Simulation summary

formula & space group & observed & theory & result \\
\hline
B1 rubidium fluoride & - & formation enthalpy -549 kJ/mol, or -2.85 eV/atom (298 K) & PET-OMat (a learned potential that was trained on PBE), at its own relaxed structure and not DFT's & formation energy -2.66 eV per atom \\
tetragonal EuIr₂Si₂ & I4/mmm, tetragonal & a = 4.066, c = 10.022 Å (10 K, synchrotron powder diffraction) & r2SCAN+rVV10 & lattice constant a 4.089 Å; lattice constant c 10.108 Å \\
tugarinovite (molybdenum(IV) oxide) & - & a = 5.611, b = 4.856, c = 5.628 Å (monoclinic, on the paper's own axes) & r2SCAN0 & lattice constant a 5.528 Å; lattice constant b 4.830 Å; lattice constant c 5.606 Å; cell angle β 119.02 degrees \\
hcp elemental cadmium & - & a = 2.979, c = 5.617 Å (hexagonal close-packed) & PBE+D3 & lattice constant a 2.998 Å; lattice constant c 5.461 Å \\
orthorhombic Tl₃PS₄ (thallium tetrathiophosphate) & Pnma, orthorhombic & a = 8.733, b = 10.849, c = 8.959 Å (diffraction, on the paper's own axes) & PBE0 & lattice constant a 9.029 Å; lattice constant b 11.122 Å; lattice constant c 9.196 Å \\
rock-salt HfC & Fm-3m & bulk modulus 242 GPa (B1 NaCl, 298 K) & HSE06+D3 & bulk modulus 261 GPa \\
monoclinic Ni₃Sn₄ & C2/m, monoclinic & - & PBE0 & elastic constant C33 187 GPa; elastic constant C44 79.7 GPa; elastic constant C66 48.8 GPa \\
2H-molybdenum(IV) selenide & P6₃/mmc, hexagonal & bulk modulus 45.7 GPa (2H, high-pressure X-ray diffraction) & r2SCAN+rVV10, Reuss's bound, as under hydrostatic pressure & bulk modulus 38 GPa \\
rock-salt rubidium bromide & - & volume 40.65 Å³/atom (diffraction) & MS2 & volume 41.1 Å³ per atom \\
NaI & Fm-3m & formation enthalpy -287.8 kJ/mol (298 K) & PET-MAD (a learned potential that was trained on r2SCAN), at its own relaxed structure and not DFT's & formation energy -1.49 eV per atom \\
rutile titanium(IV) oxide & - & volume 10.38 Å³/atom (diffraction) & rev-vdW-DF2 & volume 10.5 Å³ per atom \\
rhombohedral Rh₂O₃ (dirhodium trioxide) & R-3c, rhombohedral & - & BLYP & volume 11.3 Å³ per atom \\